First-principles data

formula, symmetry, lab value, method, remark, result
Mg6MnO8, Fm-3m, -, HSE, -, calculated direct gap E_g^dir 4.78 eV; density 3.74 g/cm^3; decomposition energy (negative if stable) -13 meV/atom
Rb2PtAs2, Cmcm, -, HSE, -, calculated direct gap E_g^dir 1.20 eV
AgInTeS, I212121, -, HSE, -, calculated direct gap E_g^dir 1.20 eV; calculated fundamental gap including spin–orbit effects 1.06 eV
Rb2CN2, C2/m, -, HSE, -, calculated direct gap E_g^dir 4.32 eV; calculated fundamental gap including spin–orbit effects 4.30 eV
Li2ZnF4, C2/m, -, HSE, -, calculated direct gap E_g^dir 7.67 eV
KMgAs, P4/nmm, -, HSE, -, calculated direct gap E_g^dir 2.07 eV; calculated fundamental gap including spin–orbit effects 1.94 eV
chalcopyrite CuGaS2, I-42d, "band gap = 2.5 eV (10 K, free-exciton photoluminescence)", HSE, -, calculated direct gap E_g^dir 2.15 eV
Mg2ZnO3, P-3m1, -, HSEsol, -, calculated direct gap E_g^dir 5.20 eV; density 4.86 g/cm^3
Lu4Al2O9, P21/c, -, HSE, -, calculated direct gap E_g^dir 5.79 eV; calculated fundamental gap including spin–orbit effects 5.76 eV
InAlO3, P63/mmc, -, HSE, -, calculated direct gap E_g^dir 4.39 eV
Lu3B5O12, Pmna, -, HSE, -, calculated direct gap E_g^dir 7.24 eV
Sr2GeS4, Ama2, -, HSE, -, calculated direct gap E_g^dir 3.77 eV; calculated fundamental gap including spin–orbit effects 3.77 eV
YVO4, I41/amd, "optical gap = 4.0 eV (absorption edge, approximate)", HSE, -, calculated direct gap E_g^dir 4.49 eV; calculated fundamental gap including spin–orbit effects 4.49 eV
Pr2NbO4(AsO4), I-4m2, -, HSE, 4f levels left out, calculated direct gap E_g^dir 6.04 eV
HfP2O6F2, P-3m1, -, HSE, -, calculated direct gap E_g^dir 6.71 eV
ordered Cd0.75Zn0.25Se, P-43m, -, HSE, -, calculated direct gap E_g^dir 1.69 eV
gamma-In2Se3, -, "band gap = 1.81 eV (γ), band gap = 2.0 eV (γ, approximate)", HSE, -, calculated direct gap E_g^dir 1.96 eV; calculated fundamental gap including spin–orbit effects 1.86 eV
Sr2AuSb, Fm-3m, -, r²SCANh, -, calculated direct gap E_g^dir 1.33 eV; calculated fundamental gap including spin–orbit effects 1.01 eV; density 6.69 g/cm^3; decomposition energy (negative if stable) 20 meV/atom
CsSiTe3, Cc, -, HSE, -, calculated direct gap E_g^dir 1.94 eV
arsenopyrite-type RuSbTe, -, "band gap = 0.5 eV (thermal gap, from data above 500 K, resistivity vs temperature), band gap = 0.5 eV", HSE, -, calculated direct gap E_g^dir 1.57 eV; calculated fundamental gap including spin–orbit effects 1.43 eV
K2NaBP2, C2/m, -, HSE06+D3, -, calculated direct gap E_g^dir 2.78 eV; density 1.91 g/cm^3; decomposition energy (negative if stable) 22 meV/atom
PbTeSe3, P21/c, -, r²SCANh, -, calculated direct gap E_g^dir 1.88 eV; calculated fundamental gap including spin–orbit effects 1.69 eV; density 5.99 g/cm^3; decomposition energy (negative if stable) 40 meV/atom
Zn3Al2Te6, R3, -, HSE, -, calculated direct gap E_g^dir 2.46 eV; calculated fundamental gap including spin–orbit effects 2.22 eV
Ca3SnSe4, Cmmm, -, HSE, -, calculated direct gap E_g^dir 2.42 eV; calculated fundamental gap including spin–orbit effects 2.38 eV